## BaSrGa₄ [Pmmm]
MACE-MPA-0 (machine-learned potential) results
volume: 27.7 Å³ per atom

## BaMnSb₂ [I4/mmm]
SevenNet-l3i5 (machine-learned potential) results
remark: not the ground state
volume: 31.0 Å³ per atom
observed: volume 31.22 Å³/atom (diffraction)